Calculated properties

Rb [Im-3m], +0.8% biaxial strain in the (001) plane | r²SCAN (remark: doubtful: the k-mesh, or the interpolation on it, may be too coarse) | E_strained − E_unstrained: -0.058 meV atom⁻¹ | average of the two in-plane principal stresses (tension taken as positive): 0.000 GPa
hcp hafnium, +4.5% shear, axes [0001] and [11-20] | PBE+SOC | DOS within ~0.2 eV of E_F: 0.824 states/eV per atom | Fermi-surface average of v_F: 3.662 10⁵ m/s
InAl2P2As [I-4m2] | SCAN | volume: 22.8 A^3/atom
CsCl-type LiPb | GGA-PBE | DOS within ~0.2 eV of E_F: 0.353 states/eV per atom | Fermi-surface average of v_F: 13.74 10⁵ m/s | G_VRH: 12.62 GPa | Young's modulus (Voigt–Reuss–Hill average): 33.47 GPa | C11: 45.72 GPa | C12: 25.23 GPa
shandite-type Ni3Sn2S2 [R-3m], +0.75% biaxial strain in the (0001) plane | LDA | DOS within ~0.2 eV of E_F: 0.496 states/eV per atom | E_strained − E_unstrained: 0.745 meV atom⁻¹ | average of the two in-plane principal stresses (tension taken as positive): 1.122 GPa
zinc-blende BP [F-43m], at 6 GPa | GGA-PBE | hole conductivity effective mass (directional harmonic mean): 0.282 m0
TiNiSi [F-43m], uniaxial strain ∥ [001]: +2.4% | PET-OMat-S (machine-learned potential) | E_strained − E_unstrained: 5.521 meV atom⁻¹ | uniaxial stress σ (positive in tension): 5.076 GPa
rock-salt BaTe [Fm-3m] | GGA-PBEsol | volume: 42.1 A^3/atom [measured: volume 42.62 Å³/atom (diffraction)]
magnesium oxide, (111) in-plane biaxial strain of -2.4% | WC | calculated smallest direct gap: 4.900 eV [measured: unstrained MgO (Fm-3m): band gap 7.8 eV]
B2 ScRu [Pm-3m] | GGA-PBEsol (remark: without LO-TO splitting) | highest-frequency Γ mode without LO–TO splitting: 220 cm^-1
chalcopyrite ZnSnAs2 [I-42d] | GGA-PBEsol (remark: without LO-TO splitting) | highest-frequency Γ mode without LO–TO splitting: 239 cm^-1
Si2P2O [Cmc21] | PBE0@PBE | calculated smallest direct gap: 2.940 eV
hcp sodium | GGA-PBEsol | direction-averaged ρλ: 13.99 10⁻¹⁶ Ω m² | in-plane ρλ product: 13.98 10⁻¹⁶ Ω m² | ρλ product along [001]: 14.02 10⁻¹⁶ Ω m² | isotropic Poisson ratio (VRH): 0.331 | polycrystalline P-wave velocity: 3.354 km s⁻¹ | v_t (polycrystal): 1.684 km s⁻¹ [measured: Na (Im-3m): transverse speed of sound 1620 m/s; Na (bcc, Im-3m): Poisson's ratio 0.342; Na (cubic, Im-3m): longitudinal speed of sound 3.181 km/s (0 K)]
ordered Hf0.5Ti0.5O2 [I41/amd], in the HfSiO4 lattice | LDA | calculated smallest direct gap: 3.993 eV
c-boron arsenide, at 5 GPa | revPBE | calculated smallest direct gap: 3.374 eV [measured: BAs (zinc blende, F-43m) at ambient pressure: smallest direct gap 4.12 eV (300 K, spectroscopic ellipsometry)]
B3NP2 [Imm2] | PET-OMat-S (machine-learned potential) (remark: without LO-TO splitting) | highest-frequency Γ mode without LO–TO splitting: 963 cm^-1